DFT results

compound	symmetry	case	functional	remark	result	experimental value
CsMgZnBO3Br2	#146	-	LDA+U	doubtful	hole effective mass (harmonic mean over directions) 2.053 m_0	-
ZrSi2	#63	+1.5% uniaxial strain along [100]	LAK	-	calculated electronic band gap 0.00 eV	unstrained ZrSi2 (Cmcm): band gap = 0 eV (metallic, no gap)
Al4PAs2Sb	#160	-	PET-MAD-S 1.6 (machine-learned potential)	-	atomic volume 23.8 Å³ per atom	-
wolframite-type InVO4	P2/c	-	HSE06	-	calculated electronic band gap 3.11 eV	-
Zr2CuP	#38	-	HSE06	-	atomic volume 17.0 Å³ per atom	-
Sc4Au3In	R-3m	at 1.5 GPa	rMS-RPBEl	-	calculated electronic band gap 0.00 eV	-
YTi2InC	#123	-	PBEsol	-	bulk modulus K 124 GPa	-
In3Al2P5	#119	-	PBEsol+D3(BJ)	-	calculated electronic band gap 1.21 eV	In3Al2P5 (alloy, P63mc): band gap = 2.23 eV (nanostructure, 300 K, photoluminescence)